PtIrLa in Imma by r²SCAN → density of states within about 0.2 eV of the Fermi level 0.642 states/eV per atom
CuAsO4 in I-4 by LAK → computed band gap 1.05 eV
LuFrO₂ in P6₃/mmc by GGA-PBEsol → computed band gap 2.35 eV
silicon monotelluride in P6₃/mmc by r2SCAN-L → density of states within about 0.2 eV of the Fermi level 0.322 states/eV per atom, mean Fermi velocity 6.769 10⁵ m/s
Al₄PAs₃ in P4̄m2, (001) plane strained biaxially by +2% by PBEsol+D3(BJ) → energy relative to the unstrained cell 5.790 meV/atom, mean in-plane stress, positive in tension 2.102 GPa
Li3CeBi2 in P-3m1 by GGA-PBEsol (remark: without LO-TO splitting) → top optical phonon 368 cm-1
CuPd2Sn in Fm-3m by HSE → volume 15.5 Å³/atom
SrFe2Sb2 in P-3m1 by PET-OMat-S (machine-learned potential) → volume 24.1 Å³/atom
Heusler TiMnCo₂ by r²SCAN (remark: doubtful) → density of states within about 0.2 eV of the Fermi level 0.346 states/eV per atom, mean Fermi velocity 4.120 10⁵ m/s, spin polarisation near the Fermi level 78.07 %, largest spin moment on one atom 3.408 μB
Sn₃TeS₂Se₃ in P3m1 by r2SCAN+rVV10 → computed band gap 0.00 eV
AlGa₃AsSb₃ in P3m1, [112̄0] axis strained uniaxially by -1% by r²SCAN → computed band gap 0.00 eV
PdSrH₄ in Immm, under +3% shear between [001] and [100] by PET-OMAD-S (machine-learned potential) → lowest optical phonon at the zone centre (negative if imaginary) 113.4 cm⁻¹
BeTlAlSe4 in I-4 by PET-OMAD-S (machine-learned potential) → elastic constant C44 33.35 GPa, Poisson's ratio (Hill average) 0.266, longitudinal speed of sound in a polycrystal 3.647 km/s, transverse speed of sound in a polycrystal 2.058 km/s, elastic Debye temperature 235.8 K
PbHf₂SiO₈ in Cmm2 by GGA-PBEsol (remark: without LO-TO splitting) → top optical phonon 790 cm-1
lanthanum orthoniobate in Cmc2₁ by HSE → computed band gap 4.42 eV; vs experiment: LaNbO4 (monoclinic fergusonite, C2/c): band gap = 4.35 eV (powder, UV-vis diffuse reflectance)
NaH₂N in P4̄2₁m, -1.5% (001) biaxial strain, out-of-plane dimension fixed by LDA → lowest optical phonon at the zone centre (negative if imaginary) 163.4 cm⁻¹
Y3IrCu2Al3 in P-62m by HSE → computed band gap 0.00 eV
Nb₃Ta₃C₄ in Amm2 by r2SCAN+SOC → energy of formation -0.26 eV/atom
boron monoselenide in P6₃mc by r2SCAN+rVV10 → volume 14.7 Å³/atom
Pd5SnAs in P4/mmm by r2SCAN+D3(BJ)-ATM → volume 16.1 Å³/atom
Mo4IrRh3 in I4/mmm by r²SCAN → density of states within about 0.4 eV of the Fermi level 0.580 states/eV per atom, highest zone-centre vibration of the computed cell 229.5 cm⁻¹, energy of mixing from MoIr and MoRh in the P4/mmm structure -4.053 meV/atom
ZrSiC2 in P3m1, -2.4% biaxial strain in the (0001) plane by QSGW → computed band gap 0.75 eV
Hg₅Se₃Te₂ in R3m by r²SCAN (remark: without LO-TO splitting) → top optical phonon 169 cm-1
Ti₂CS in R3m by GGA-PBEsol (remark: doubtful: the average over energy may be far from the value at the Fermi level itself, and can even change the other way) → density of states within about 0.2 eV of the Fermi level 0.162 states/eV per atom